DFT results

We ran DFT (PBEsol) on the (010) surface of 2-MnP4 (P-1) (21.4 Å film) (remark: doubtful) and found that its mean NN distance is 2.195 Å, its slab thickness between the outermost nuclei is 19.73 Å and its shortest interatomic distance is 2.117 Å.

We ran DFT (r2SCAN) on the (010) surface of TiSiO4 (Cmmm) (9.5 Å film) (remark: doubtful: it includes the strain energy of another functional's geometry) and found that its E_surf is 1.4 J m⁻².

When the orthorhombic ordered Ge0.5Si0.5O2 (010) surface (Cmmm) (d_slab = 12.3 Å) is calculated with MACE-MPA-0 (machine-learned potential), the E_surf is 1.0 J m⁻².

When ε-SnCu3 (Pmmn) is calculated with DFT (PBEsol), the E_form is 0.0 eV/atom. When SnCu3 (Pmmn) is measured, the formation enthalpy is -0.085 eV/atom (orthorhombic Cu3Ti type).

We ran DFT (PBEsol) on the (001) surface of fcc Ir (Fm-3m) (9.6 Å film) and found that its E_surf is 3.3 J m⁻².

We ran DFT (r2SCAN) on monoclinic magnesium metasilicate (C2/m) and found that its V/N is 10 Å³/atom. Experimentally, MgSiO3 (Pbca) has a volume of 10.39 Å³/atom (diffraction).

We ran DFT (LDA) on an atomically thin sheet of tetragonal copper(I) chloride (P4_2/ncm) (4 ML) and found that its electron affinity is 4.0 eV.

When the (010) facet of monoclinic Ag3SnP7 (silver tin phosphide) (P2_1/m) (d_slab = 5.5 Å) is calculated with DFT (PBEsol), the work function φ is 5.3 eV.

When a (100) slab of TiIrO4 (titanium iridium oxide) (approximately 10 Å in thickness, {110}-oriented in the parent tetragonal frame, selenium in place of the outermost oxygen) is calculated with DFT (r2SCAN), the work function φ is 6.1 eV.

When an atomically thin sheet of tetragonal WCrO6 (tungsten chromium oxide) (P4/n) (2 ML) is calculated with DFT (LDA) (remark: doubtful), the energy of cleavage is 0.7 J m⁻².

When a Cd_Te^0 center (next to 1 Cd and 3 Zn) in trigonal CdZn2Te3 (cadmium zinc telluride) (P3m1) (24-atom cell, μ_i = μ_i(pure element)) is calculated with MACE-MPA-0 (machine-learned potential), the formation energy is 2.4 eV.

When an atomically thin sheet of Cr2VTiO4Cl4 is calculated with DFT (PBEsol), the mean NN distance is 2.091 Å, the height difference Δz between the highest and lowest atoms is 5.154 Å, the unit-cell parameter a is 6.383 Å, the b is 7.683 Å, the average distance d_avg from V to the 4 nearest atoms is 2.038 Å and the average distance d_avg from Ti to the 4 nearest atoms is 1.990 Å.

When TiNbRu2 (P4/mmm) is calculated with PET-OMat-S (machine-learned potential), the G_VRH is 81.18 GPa, the Young's modulus (Voigt–Reuss–Hill average) is 216.5 GPa, the C11 is 342.2 GPa, the C12 is 135.2 GPa, the C13 is 173.7 GPa and the C33 is 302.6 GPa.

When the rock-salt zirconium nitride (001) surface (Fm-3m) (d_slab = 6.8 Å) is calculated with DFT (PBEsol), the work function φ is 2.2 eV. When ZrN (Fm-3m) is measured, the work function is 3.9 eV.

We ran DFT (PBEsol) on CdZn3Se4 (P-43m) and found that its computed largest energy gap near the Fermi level is 0.980 eV and its computed E_gap (HOMO-LUMO) is 0.980 eV. Experimentally, CdZn3Se4 (alloy, F-43m) has a band gap of 2.46 eV (film, 15 K, photoluminescence).

We ran DFT (PBE) on an atomically thin sheet of monoclinic MnPtS4 (manganese platinum sulfide) (P2/m) (2 ML) and found that its electron affinity is 5.6 eV.

When rhombohedral MoSeTe (R3m) is calculated with PBE+D3(BJ), the V/N is 22 Å³/atom.

We ran DFT (PBEsol) on cubic Cu-Rh compound CuRh3 (Pm-3m) (remark: doubtful) and found that its electronic DOS in a window of about ±0.4 eV centered on the Fermi energy is 1.489 states/eV per atom.

We ran DFT (PBEsol) on an Al_Ga^0 center (4-fold site) in trigonal AlGa2N2As (P3m1) (24 atoms per supercell) and found that its maximum change in position of a host atom is 0.043 Å.

When monoclinic ordered Na0.5Li0.5S (C2/m) is calculated with DFT (PBEsol), the computed band gap E_g is 1.3 eV.

When monoclinic SnHfGe2Si2N8 (Pm) is calculated with GLLB-SC (remark: doubtful), the harmonic mean of the directional hole effective masses is 1.804 m_e.

When TaMo2 (Fmmm) is calculated with DFT (PBEsol), the E_form is -0.1 eV/atom.

We ran DFT (PBE) on a V_O^0 center (site 4 of 4) in monoclinic ordered Hf0.5Zr0.5O2 (P2_1/m) (24-atom cell, μ_i = μ_i(pure element)) (remark: doubtful: it includes the strain energy of another functional's geometry) and found that its formation energy is 5.7 eV.

When a Mo_Ge^0 center in tetragonal MoGeSi (I4mm) (27-atom cell, μ_i = μ_i(pure element)) is calculated with AM05 (remark: doubtful: it includes the strain energy of another functional's geometry), the formation energy is 3.0 eV.